MgZnO<sub>2</sub> (space group P3m1, no. 156) was studied in DFT-r2SCAN, where its a-axis lattice thermal conductivity at 300 K (r2SCAN, phonon BTE) equals 51.44 W/(m·K), its lattice contribution to the thermal conductivity along b at 300 K (Boltzmann transport, r2SCAN meta-GGA) equals 51.44 W/(m·K), its lattice thermal conductivity κ<sub>L</sub> in the c direction at 300 K from the phonon BTE with the r2SCAN functional equals 36.13 W/(m·K), its κ-weighted median phonon MFP (r2SCAN, BTE, 300 K) equals 85.6 nm, its mean κ<sub>lat</sub> at 300 K with no phonon–isotope scattering (r2SCAN phonon BTE) equals 50.48 W/(m·K) and its four-phonon contribution to the total scattering rate of heat-carrying phonons at 300 K (BTE, r2SCAN) equals 7.0 %.
Within DFT-r2SCAN, Cu<sub>2</sub>SiS<sub>3</sub> (space group Cmc2<sub>1</sub>, no. 36) is found to have an a-axis lattice thermal conductivity at 300 K (r2SCAN, phonon BTE) of 5.81 W/(m·K), a lattice contribution to the thermal conductivity along b at 300 K (Boltzmann transport, r2SCAN meta-GGA) of 5.82 W/(m·K), a lattice thermal conductivity κ<sub>L</sub> in the c direction at 300 K from the phonon BTE with the r2SCAN functional of 6.30 W/(m·K), a κ-weighted median phonon MFP (r2SCAN, BTE, 300 K) of 209.1 nm, a mean κ<sub>lat</sub> at 300 K with no phonon–isotope scattering (r2SCAN phonon BTE) of 6.01 W/(m·K) and a four-phonon contribution to the total scattering rate of heat-carrying phonons at 300 K (BTE, r2SCAN) of 14.6 %. Measurements on it find a thermal conductivity of 2.3 W/(m K) (high-temperature allotrope, polycrystal, 298 K) and a thermal conductivity of 2.3 W/(m K) (high-temperature form, 300 K).
Within DFT-r2SCAN, PdS<sub>2</sub> (space group C2/c, no. 15) is found to have an a-axis lattice thermal conductivity at 300 K (r2SCAN, phonon BTE) of 22.25 W/(m·K), a lattice contribution to the thermal conductivity along b at 300 K (Boltzmann transport, r2SCAN meta-GGA) of 9.69 W/(m·K), a lattice thermal conductivity κ<sub>L</sub> in the c direction at 300 K from the phonon BTE with the r2SCAN functional of 27.41 W/(m·K), a κ-weighted median phonon MFP (r2SCAN, BTE, 300 K) of 74.8 nm, a mean κ<sub>lat</sub> at 300 K with no phonon–isotope scattering (r2SCAN phonon BTE) of 20.65 W/(m·K) and a four-phonon contribution to the total scattering rate of heat-carrying phonons at 300 K (BTE, r2SCAN) of 6.2 %.
Within r2SCAN+rVV10, Bi4In2Se9 (space group P-3c1) is found to have an a-axis lattice thermal conductivity at 300 K (r2SCAN, phonon BTE) of 0.72 W/(m·K), a lattice contribution to the thermal conductivity along b at 300 K (Boltzmann transport, r2SCAN meta-GGA) of 0.72 W/(m·K), a lattice thermal conductivity κ<sub>L</sub> in the c direction at 300 K from the phonon BTE with the r2SCAN functional of 0.88 W/(m·K), a κ-weighted median phonon MFP (r2SCAN, BTE, 300 K) of 16.9 nm, a mean κ<sub>lat</sub> at 300 K with no phonon–isotope scattering (r2SCAN phonon BTE) of 0.78 W/(m·K) and a four-phonon contribution to the total scattering rate of heat-carrying phonons at 300 K (BTE, r2SCAN) of 10.4 %.
Y7Cu3Te12 (space group P1) was studied in r2SCAN+rVV10, where its a-axis lattice thermal conductivity at 300 K (r2SCAN, phonon BTE) equals 1.82 W/(m·K), its lattice contribution to the thermal conductivity along b at 300 K (Boltzmann transport, r2SCAN meta-GGA) equals 1.83 W/(m·K), its lattice thermal conductivity κ<sub>L</sub> in the c direction at 300 K from the phonon BTE with the r2SCAN functional equals 1.02 W/(m·K), its κ-weighted median phonon MFP (r2SCAN, BTE, 300 K) equals 49.0 nm, its mean κ<sub>lat</sub> at 300 K with no phonon–isotope scattering (r2SCAN phonon BTE) equals 1.57 W/(m·K) and its four-phonon contribution to the total scattering rate of heat-carrying phonons at 300 K (BTE, r2SCAN) equals 7.4 %.
LiCu<sub>2</sub>SbS<sub>4</sub> (space group I-42m, no. 121) was studied in DFT-r2SCAN, where its a-axis lattice thermal conductivity at 300 K (r2SCAN, phonon BTE) equals 4.66 W/(m·K), its lattice contribution to the thermal conductivity along b at 300 K (Boltzmann transport, r2SCAN meta-GGA) equals 4.66 W/(m·K), its lattice thermal conductivity κ<sub>L</sub> in the c direction at 300 K from the phonon BTE with the r2SCAN functional equals 5.05 W/(m·K), its κ-weighted median phonon MFP (r2SCAN, BTE, 300 K) equals 116.0 nm, its mean κ<sub>lat</sub> at 300 K with no phonon–isotope scattering (r2SCAN phonon BTE) equals 4.82 W/(m·K) and its four-phonon contribution to the total scattering rate of heat-carrying phonons at 300 K (BTE, r2SCAN) equals 15.7 %.
Within DFT-r2SCAN, Mg<sub>2</sub>InPN<sub>4</sub> (space group Pmn2<sub>1</sub>, no. 31) is found to have an a-axis lattice thermal conductivity at 300 K (r2SCAN, phonon BTE) of 33.08 W/(m·K), a lattice contribution to the thermal conductivity along b at 300 K (Boltzmann transport, r2SCAN meta-GGA) of 25.04 W/(m·K), a lattice thermal conductivity κ<sub>L</sub> in the c direction at 300 K from the phonon BTE with the r2SCAN functional of 33.71 W/(m·K), a κ-weighted median phonon MFP (r2SCAN, BTE, 300 K) of 359.2 nm, a mean κ<sub>lat</sub> at 300 K with no phonon–isotope scattering (r2SCAN phonon BTE) of 31.18 W/(m·K) and a four-phonon contribution to the total scattering rate of heat-carrying phonons at 300 K (BTE, r2SCAN) of 2.2 %.
Ca2Ga2SeS4 (space group P-3m1) was studied in r2SCAN+rVV10, where its a-axis lattice thermal conductivity at 300 K (r2SCAN, phonon BTE) equals 10.64 W/(m·K), its lattice contribution to the thermal conductivity along b at 300 K (Boltzmann transport, r2SCAN meta-GGA) equals 10.64 W/(m·K), its lattice thermal conductivity κ<sub>L</sub> in the c direction at 300 K from the phonon BTE with the r2SCAN functional equals 1.65 W/(m·K), its κ-weighted median phonon MFP (r2SCAN, BTE, 300 K) equals 41.9 nm, its mean κ<sub>lat</sub> at 300 K with no phonon–isotope scattering (r2SCAN phonon BTE) equals 7.78 W/(m·K) and its four-phonon contribution to the total scattering rate of heat-carrying phonons at 300 K (BTE, r2SCAN) equals 6.8 %.
Within DFT-r2SCAN, LiZn<sub>2</sub>GaS<sub>4</sub> (space group I-42m, no. 121) is found to have an a-axis lattice thermal conductivity at 300 K (r2SCAN, phonon BTE) of 15.00 W/(m·K), a lattice contribution to the thermal conductivity along b at 300 K (Boltzmann transport, r2SCAN meta-GGA) of 15.00 W/(m·K), a lattice thermal conductivity κ<sub>L</sub> in the c direction at 300 K from the phonon BTE with the r2SCAN functional of 16.37 W/(m·K), a κ-weighted median phonon MFP (r2SCAN, BTE, 300 K) of 204.4 nm, a mean κ<sub>lat</sub> at 300 K with no phonon–isotope scattering (r2SCAN phonon BTE) of 16.03 W/(m·K) and a four-phonon contribution to the total scattering rate of heat-carrying phonons at 300 K (BTE, r2SCAN) of 10.2 %.
InV2O5 (space group Cmcm) was studied in DFT-r2SCAN (remark: without scattering by electrons or spins; metallic, and in good metals electrons carry most of the heat; the lattice part leaves out scattering by electrons, so may be too high), where its a-axis lattice thermal conductivity at 300 K (r2SCAN, phonon BTE) equals 5.21 W/(m·K), its lattice contribution to the thermal conductivity along b at 300 K (Boltzmann transport, r2SCAN meta-GGA) equals 3.77 W/(m·K), its lattice thermal conductivity κ<sub>L</sub> in the c direction at 300 K from the phonon BTE with the r2SCAN functional equals 4.37 W/(m·K), its mean κ<sub>lat</sub> at 300 K with no phonon–isotope scattering (r2SCAN phonon BTE) equals 4.45 W/(m·K) and its largest eigenvalue of κ<sub>lat</sub> (r2SCAN, phonon BTE, T = 300 K) equals 5.21 W/(m·K).
FeSi-type RuSi was studied in DFT-r2SCAN, where its a-axis lattice thermal conductivity at 300 K (r2SCAN, phonon BTE) equals 15.96 W/(m·K), its lattice contribution to the thermal conductivity along b at 300 K (Boltzmann transport, r2SCAN meta-GGA) equals 15.96 W/(m·K), its lattice thermal conductivity κ<sub>L</sub> in the c direction at 300 K from the phonon BTE with the r2SCAN functional equals 15.96 W/(m·K), its κ-weighted median phonon MFP (r2SCAN, BTE, 300 K) equals 72.1 nm, its mean κ<sub>lat</sub> at 300 K with no phonon–isotope scattering (r2SCAN phonon BTE) equals 16.63 W/(m·K) and its four-phonon contribution to the total scattering rate of heat-carrying phonons at 300 K (BTE, r2SCAN) equals 3.0 %.
Ba<sub>8</sub>P<sub>5</sub>Br (space group I-4, no. 82) was studied in r2SCAN+rVV10, where its a-axis lattice thermal conductivity at 300 K (r2SCAN, phonon BTE) equals 1.20 W/(m·K), its lattice contribution to the thermal conductivity along b at 300 K (Boltzmann transport, r2SCAN meta-GGA) equals 1.20 W/(m·K), its lattice thermal conductivity κ<sub>L</sub> in the c direction at 300 K from the phonon BTE with the r2SCAN functional equals 1.23 W/(m·K), its κ-weighted median phonon MFP (r2SCAN, BTE, 300 K) equals 24.4 nm, its mean κ<sub>lat</sub> at 300 K with no phonon–isotope scattering (r2SCAN phonon BTE) equals 1.21 W/(m·K) and its four-phonon contribution to the total scattering rate of heat-carrying phonons at 300 K (BTE, r2SCAN) equals 8.9 %.
Within DFT-r2SCAN, BaW<sub>2</sub>O<sub>4</sub>(PO<sub>4</sub>)<sub>2</sub> (space group P2<sub>1</sub>/c, no. 14) is found to have an a-axis lattice thermal conductivity at 300 K (r2SCAN, phonon BTE) of 4.38 W/(m·K), a lattice contribution to the thermal conductivity along b at 300 K (Boltzmann transport, r2SCAN meta-GGA) of 2.09 W/(m·K), a lattice thermal conductivity κ<sub>L</sub> in the c direction at 300 K from the phonon BTE with the r2SCAN functional of 2.31 W/(m·K), a κ-weighted median phonon MFP (r2SCAN, BTE, 300 K) of 19.4 nm, a mean κ<sub>lat</sub> at 300 K with no phonon–isotope scattering (r2SCAN phonon BTE) of 2.91 W/(m·K) and a four-phonon contribution to the total scattering rate of heat-carrying phonons at 300 K (BTE, r2SCAN) of 10.8 %.
Within DFT-r2SCAN, Lu<sub>6</sub>WO<sub>12</sub> (space group R-3, no. 148) is found to have an a-axis lattice thermal conductivity at 300 K (r2SCAN, phonon BTE) of 3.68 W/(m·K), a lattice contribution to the thermal conductivity along b at 300 K (Boltzmann transport, r2SCAN meta-GGA) of 3.68 W/(m·K), a lattice thermal conductivity κ<sub>L</sub> in the c direction at 300 K from the phonon BTE with the r2SCAN functional of 4.72 W/(m·K), a κ-weighted median phonon MFP (r2SCAN, BTE, 300 K) of 48.9 nm, a mean κ<sub>lat</sub> at 300 K with no phonon–isotope scattering (r2SCAN phonon BTE) of 4.03 W/(m·K) and a four-phonon contribution to the total scattering rate of heat-carrying phonons at 300 K (BTE, r2SCAN) of 14.4 %.
Ca<sub>3</sub>Al<sub>2</sub>N<sub>4</sub> (space group C2/c, no. 15) was studied in DFT-r2SCAN, where its a-axis lattice thermal conductivity at 300 K (r2SCAN, phonon BTE) equals 5.35 W/(m·K), its lattice contribution to the thermal conductivity along b at 300 K (Boltzmann transport, r2SCAN meta-GGA) equals 5.52 W/(m·K), its lattice thermal conductivity κ<sub>L</sub> in the c direction at 300 K from the phonon BTE with the r2SCAN functional equals 6.32 W/(m·K), its κ-weighted median phonon MFP (r2SCAN, BTE, 300 K) equals 40.1 nm, its mean κ<sub>lat</sub> at 300 K with no phonon–isotope scattering (r2SCAN phonon BTE) equals 5.78 W/(m·K) and its four-phonon contribution to the total scattering rate of heat-carrying phonons at 300 K (BTE, r2SCAN) equals 9.0 %.
Cu<sub>2</sub>GaAlTe<sub>4</sub> (space group I-4, no. 82) was studied in r2SCAN+rVV10, where its a-axis lattice thermal conductivity at 300 K (r2SCAN, phonon BTE) equals 12.23 W/(m·K), its lattice contribution to the thermal conductivity along b at 300 K (Boltzmann transport, r2SCAN meta-GGA) equals 12.23 W/(m·K), its lattice thermal conductivity κ<sub>L</sub> in the c direction at 300 K from the phonon BTE with the r2SCAN functional equals 12.12 W/(m·K), its κ-weighted median phonon MFP (r2SCAN, BTE, 300 K) equals 281.6 nm, its mean κ<sub>lat</sub> at 300 K with no phonon–isotope scattering (r2SCAN phonon BTE) equals 12.45 W/(m·K) and its four-phonon contribution to the total scattering rate of heat-carrying phonons at 300 K (BTE, r2SCAN) equals 16.2 %.
Ca<sub>2</sub>V<sub>2</sub>O<sub>7</sub> (space group C2/m, no. 12) was studied in DFT-r2SCAN, where its a-axis lattice thermal conductivity at 300 K (r2SCAN, phonon BTE) equals 4.13 W/(m·K), its lattice contribution to the thermal conductivity along b at 300 K (Boltzmann transport, r2SCAN meta-GGA) equals 3.14 W/(m·K), its lattice thermal conductivity κ<sub>L</sub> in the c direction at 300 K from the phonon BTE with the r2SCAN functional equals 3.53 W/(m·K), its κ-weighted median phonon MFP (r2SCAN, BTE, 300 K) equals 10.1 nm, its mean κ<sub>lat</sub> at 300 K with no phonon–isotope scattering (r2SCAN phonon BTE) equals 3.63 W/(m·K) and its four-phonon contribution to the total scattering rate of heat-carrying phonons at 300 K (BTE, r2SCAN) equals 22.3 %.
Within DFT-r2SCAN, Nd<sub>3</sub>GaO<sub>6</sub> (space group Cmc2<sub>1</sub>, no. 36) is found to have an a-axis lattice thermal conductivity at 300 K (r2SCAN, phonon BTE) of 4.41 W/(m·K), a lattice contribution to the thermal conductivity along b at 300 K (Boltzmann transport, r2SCAN meta-GGA) of 3.77 W/(m·K), a lattice thermal conductivity κ<sub>L</sub> in the c direction at 300 K from the phonon BTE with the r2SCAN functional of 5.84 W/(m·K), a κ-weighted median phonon MFP (r2SCAN, BTE, 300 K) of 63.7 nm, a mean κ<sub>lat</sub> at 300 K with no phonon–isotope scattering (r2SCAN phonon BTE) of 4.71 W/(m·K) and a four-phonon contribution to the total scattering rate of heat-carrying phonons at 300 K (BTE, r2SCAN) of 5.0 %.
Within DFT-r2SCAN, rhombohedral Lu<sub>6</sub>MoO<sub>12</sub> is found to have an a-axis lattice thermal conductivity at 300 K (r2SCAN, phonon BTE) of 2.82 W/(m·K), a lattice contribution to the thermal conductivity along b at 300 K (Boltzmann transport, r2SCAN meta-GGA) of 2.82 W/(m·K), a lattice thermal conductivity κ<sub>L</sub> in the c direction at 300 K from the phonon BTE with the r2SCAN functional of 3.86 W/(m·K), a κ-weighted median phonon MFP (r2SCAN, BTE, 300 K) of 34.3 nm, a mean κ<sub>lat</sub> at 300 K with no phonon–isotope scattering (r2SCAN phonon BTE) of 3.17 W/(m·K) and a four-phonon contribution to the total scattering rate of heat-carrying phonons at 300 K (BTE, r2SCAN) of 21.8 %.
La<sub>2</sub>SnTe (space group C2/c, no. 15) was studied in DFT-r2SCAN (remark: without scattering by electrons; metallic, and in good metals electrons carry most of the heat; the lattice part leaves out scattering by electrons, so may be too high), where its a-axis lattice thermal conductivity at 300 K (r2SCAN, phonon BTE) equals 13.69 W/(m·K), its lattice contribution to the thermal conductivity along b at 300 K (Boltzmann transport, r2SCAN meta-GGA) equals 12.24 W/(m·K), its lattice thermal conductivity κ<sub>L</sub> in the c direction at 300 K from the phonon BTE with the r2SCAN functional equals 13.82 W/(m·K), its mean κ<sub>lat</sub> at 300 K with no phonon–isotope scattering (r2SCAN phonon BTE) equals 13.66 W/(m·K) and its largest eigenvalue of κ<sub>lat</sub> (r2SCAN, phonon BTE, T = 300 K) equals 13.87 W/(m·K).
Within r2SCAN+rVV10, beta-InSe is found to have an a-axis lattice thermal conductivity at 300 K (r2SCAN, phonon BTE) of 12.03 W/(m·K), a lattice contribution to the thermal conductivity along b at 300 K (Boltzmann transport, r2SCAN meta-GGA) of 12.03 W/(m·K), a lattice thermal conductivity κ<sub>L</sub> in the c direction at 300 K from the phonon BTE with the r2SCAN functional of 1.68 W/(m·K), a κ-weighted median phonon MFP (r2SCAN, BTE, 300 K) of 98.9 nm, a mean κ<sub>lat</sub> at 300 K with no phonon–isotope scattering (r2SCAN phonon BTE) of 8.75 W/(m·K) and a four-phonon contribution to the total scattering rate of heat-carrying phonons at 300 K (BTE, r2SCAN) of 16.7 %. In experiments on InSe (R3m), the thermal conductivity is 8.5 W/(m K) (in the basal plane, 295 K, beam-offset time-domain thermoreflectance). In experiments on InSe (γ, R3m), the thermal conductivity is 1.74 W/(m K) (along c).
Within DFT-r2SCAN, HgBeS<sub>2</sub> (space group I-42d, no. 122) is found to have an a-axis lattice thermal conductivity at 300 K (r2SCAN, phonon BTE) of 2.13 W/(m·K), a lattice contribution to the thermal conductivity along b at 300 K (Boltzmann transport, r2SCAN meta-GGA) of 2.13 W/(m·K), a lattice thermal conductivity κ<sub>L</sub> in the c direction at 300 K from the phonon BTE with the r2SCAN functional of 1.82 W/(m·K), a κ-weighted median phonon MFP (r2SCAN, BTE, 300 K) of 16.6 nm, a mean κ<sub>lat</sub> at 300 K with no phonon–isotope scattering (r2SCAN phonon BTE) of 2.04 W/(m·K) and a four-phonon contribution to the total scattering rate of heat-carrying phonons at 300 K (BTE, r2SCAN) of 24.9 %.
Within DFT-r2SCAN, tetragonal double perovskite Sr<sub>2</sub>ZnWO<sub>6</sub> is found to have an a-axis lattice thermal conductivity at 300 K (r2SCAN, phonon BTE) of 1.59 W/(m·K), a lattice contribution to the thermal conductivity along b at 300 K (Boltzmann transport, r2SCAN meta-GGA) of 1.59 W/(m·K), a lattice thermal conductivity κ<sub>L</sub> in the c direction at 300 K from the phonon BTE with the r2SCAN functional of 1.95 W/(m·K), a κ-weighted median phonon MFP (r2SCAN, BTE, 300 K) of 1.3 nm, a mean κ<sub>lat</sub> at 300 K with no phonon–isotope scattering (r2SCAN phonon BTE) of 1.71 W/(m·K) and a four-phonon contribution to the total scattering rate of heat-carrying phonons at 300 K (BTE, r2SCAN) of 17.6 %.
In6MoO12 (space group R-3) was studied in DFT-r2SCAN, where its a-axis lattice thermal conductivity at 300 K (r2SCAN, phonon BTE) equals 2.06 W/(m·K), its lattice contribution to the thermal conductivity along b at 300 K (Boltzmann transport, r2SCAN meta-GGA) equals 2.06 W/(m·K), its lattice thermal conductivity κ<sub>L</sub> in the c direction at 300 K from the phonon BTE with the r2SCAN functional equals 2.52 W/(m·K), its κ-weighted median phonon MFP (r2SCAN, BTE, 300 K) equals 12.7 nm, its mean κ<sub>lat</sub> at 300 K with no phonon–isotope scattering (r2SCAN phonon BTE) equals 2.22 W/(m·K) and its four-phonon contribution to the total scattering rate of heat-carrying phonons at 300 K (BTE, r2SCAN) equals 10.9 %.
Within r2SCAN+rVV10, Mg<sub>2</sub>PbSiAs<sub>4</sub> (space group I-4, no. 82) is found to have an a-axis lattice thermal conductivity at 300 K (r2SCAN, phonon BTE) of 8.76 W/(m·K), a lattice contribution to the thermal conductivity along b at 300 K (Boltzmann transport, r2SCAN meta-GGA) of 8.76 W/(m·K), a lattice thermal conductivity κ<sub>L</sub> in the c direction at 300 K from the phonon BTE with the r2SCAN functional of 7.48 W/(m·K), a κ-weighted median phonon MFP (r2SCAN, BTE, 300 K) of 210.6 nm, a mean κ<sub>lat</sub> at 300 K with no phonon–isotope scattering (r2SCAN phonon BTE) of 8.39 W/(m·K) and a four-phonon contribution to the total scattering rate of heat-carrying phonons at 300 K (BTE, r2SCAN) of 9.4 %.
La3GaTe6 (space group Cmc21) was studied in r2SCAN+rVV10, where its a-axis lattice thermal conductivity at 300 K (r2SCAN, phonon BTE) equals 1.62 W/(m·K), its lattice contribution to the thermal conductivity along b at 300 K (Boltzmann transport, r2SCAN meta-GGA) equals 1.34 W/(m·K), its lattice thermal conductivity κ<sub>L</sub> in the c direction at 300 K from the phonon BTE with the r2SCAN functional equals 1.46 W/(m·K), its κ-weighted median phonon MFP (r2SCAN, BTE, 300 K) equals 54.2 nm, its mean κ<sub>lat</sub> at 300 K with no phonon–isotope scattering (r2SCAN phonon BTE) equals 1.48 W/(m·K) and its four-phonon contribution to the total scattering rate of heat-carrying phonons at 300 K (BTE, r2SCAN) equals 5.2 %.
Within r2SCAN+rVV10, CdI2-type SiS<sub>2</sub> is found to have an a-axis lattice thermal conductivity at 300 K (r2SCAN, phonon BTE) of 35.53 W/(m·K), a lattice contribution to the thermal conductivity along b at 300 K (Boltzmann transport, r2SCAN meta-GGA) of 35.53 W/(m·K), a lattice thermal conductivity κ<sub>L</sub> in the c direction at 300 K from the phonon BTE with the r2SCAN functional of 2.90 W/(m·K), a κ-weighted median phonon MFP (r2SCAN, BTE, 300 K) of 29.9 nm, a mean κ<sub>lat</sub> at 300 K with no phonon–isotope scattering (r2SCAN phonon BTE) of 24.99 W/(m·K) and a four-phonon contribution to the total scattering rate of heat-carrying phonons at 300 K (BTE, r2SCAN) of 3.6 %.
Within DFT-r2SCAN, hexagonal Li2O2 (space group P63/mmc) is found to have an a-axis lattice thermal conductivity at 300 K (r2SCAN, phonon BTE) of 7.33 W/(m·K), a lattice contribution to the thermal conductivity along b at 300 K (Boltzmann transport, r2SCAN meta-GGA) of 7.33 W/(m·K), a lattice thermal conductivity κ<sub>L</sub> in the c direction at 300 K from the phonon BTE with the r2SCAN functional of 5.67 W/(m·K), a κ-weighted median phonon MFP (r2SCAN, BTE, 300 K) of 6.5 nm, a mean κ<sub>lat</sub> at 300 K with no phonon–isotope scattering (r2SCAN phonon BTE) of 6.85 W/(m·K) and a four-phonon contribution to the total scattering rate of heat-carrying phonons at 300 K (BTE, r2SCAN) of 17.9 %.
Within r2SCAN+rVV10, RbLiCdTe<sub>2</sub> (space group I-4m2, no. 119) is found to have an a-axis lattice thermal conductivity at 300 K (r2SCAN, phonon BTE) of 1.30 W/(m·K), a lattice contribution to the thermal conductivity along b at 300 K (Boltzmann transport, r2SCAN meta-GGA) of 1.30 W/(m·K), a lattice thermal conductivity κ<sub>L</sub> in the c direction at 300 K from the phonon BTE with the r2SCAN functional of 0.72 W/(m·K), a κ-weighted median phonon MFP (r2SCAN, BTE, 300 K) of 17.1 nm, a mean κ<sub>lat</sub> at 300 K with no phonon–isotope scattering (r2SCAN phonon BTE) of 1.12 W/(m·K) and a four-phonon contribution to the total scattering rate of heat-carrying phonons at 300 K (BTE, r2SCAN) of 21.0 %.
ThPtSn (space group F-43m, no. 216) was studied in DFT-r2SCAN, where its a-axis lattice thermal conductivity at 300 K (r2SCAN, phonon BTE) equals 4.09 W/(m·K), its lattice contribution to the thermal conductivity along b at 300 K (Boltzmann transport, r2SCAN meta-GGA) equals 4.09 W/(m·K), its lattice thermal conductivity κ<sub>L</sub> in the c direction at 300 K from the phonon BTE with the r2SCAN functional equals 4.09 W/(m·K), its κ-weighted median phonon MFP (r2SCAN, BTE, 300 K) equals 17.5 nm, its mean κ<sub>lat</sub> at 300 K with no phonon–isotope scattering (r2SCAN phonon BTE) equals 4.16 W/(m·K) and its four-phonon contribution to the total scattering rate of heat-carrying phonons at 300 K (BTE, r2SCAN) equals 10.0 %.
Within DFT-r2SCAN, Cu<sub>2</sub>InGaO<sub>4</sub> (space group P-3m1, no. 164) is found to have an a-axis lattice thermal conductivity at 300 K (r2SCAN, phonon BTE) of 9.98 W/(m·K), a lattice contribution to the thermal conductivity along b at 300 K (Boltzmann transport, r2SCAN meta-GGA) of 9.98 W/(m·K), a lattice thermal conductivity κ<sub>L</sub> in the c direction at 300 K from the phonon BTE with the r2SCAN functional of 21.87 W/(m·K), a κ-weighted median phonon MFP (r2SCAN, BTE, 300 K) of 74.9 nm, a mean κ<sub>lat</sub> at 300 K with no phonon–isotope scattering (r2SCAN phonon BTE) of 14.19 W/(m·K) and a four-phonon contribution to the total scattering rate of heat-carrying phonons at 300 K (BTE, r2SCAN) of 9.1 %.
half-Heusler TaRhSn was studied in DFT-r2SCAN, where its a-axis lattice thermal conductivity at 300 K (r2SCAN, phonon BTE) equals 19.16 W/(m·K), its lattice contribution to the thermal conductivity along b at 300 K (Boltzmann transport, r2SCAN meta-GGA) equals 19.16 W/(m·K), its lattice thermal conductivity κ<sub>L</sub> in the c direction at 300 K from the phonon BTE with the r2SCAN functional equals 19.16 W/(m·K), its κ-weighted median phonon MFP (r2SCAN, BTE, 300 K) equals 59.3 nm, its mean κ<sub>lat</sub> at 300 K with no phonon–isotope scattering (r2SCAN phonon BTE) equals 19.52 W/(m·K) and its four-phonon contribution to the total scattering rate of heat-carrying phonons at 300 K (BTE, r2SCAN) equals 3.1 %.